Computed values

B2 AuMg (Pm-3m, #221), -2.4% [001] uniaxial strain; PBEsol; DOS within ~0.2 eV of EF 0.273 states/eV per atom; mean Fermi speed 13.10 10⁵ m/s; direction-averaged ωp 8.851 eV; Drude plasma frequency for light polarized in the basal plane 8.870 eV; free-carrier plasma energy in the c direction 8.814 eV; bulk resistivity × MFP, directional mean 8.652 10⁻¹⁶ Ω m²
ZnCd₂S₃ (I-4m2, #119); PBEsol; calculated direct band gap 1.223 eV
VZrTi2N2 (Amm2); PBEsol; atomic volume 12.5 A^3/atom
V₂TaCN₂ (P3m1, #156); PET-MAD-S 1.6 (machine-learned potential); B0 291 GPa
TaTiN₂ (P-6m2, #187); PET-OMat-S (machine-learned potential) (remark: without LO-TO splitting); ω_max(Γ) 683 cm-1
cubic BAs (F-43m), at 6 GPa; PBE; isotropic Poisson ratio (VRH) 0.169; vL (polycrystal) 7.923 km/s; S-wave velocity of the polycrystalline material 5.002 km/s; Debye temperature ΘD from the average sound velocity 689.9 K; vs measured: BAs (cubic, F-43m) at ambient pressure: Poisson's ratio 0.22; BAs (zincblende, F-43m) at ambient pressure: Debye temperature 800 K
Be2C (Fm-3m), +0.8% biaxial strain in the (001) plane; PET-OMAD-S (machine-learned potential); atomic volume 6.8 A^3/atom; vs measured: unstrained Be2C (Fm-3m): volume 6.77 Å³/atom (diffraction)
Ni₂MgSb (Fm-3m, #225); r2SCAN+SOC; DOS within ~0.2 eV of EF 0.399 states/eV per atom; mean Fermi speed 6.522 10⁵ m/s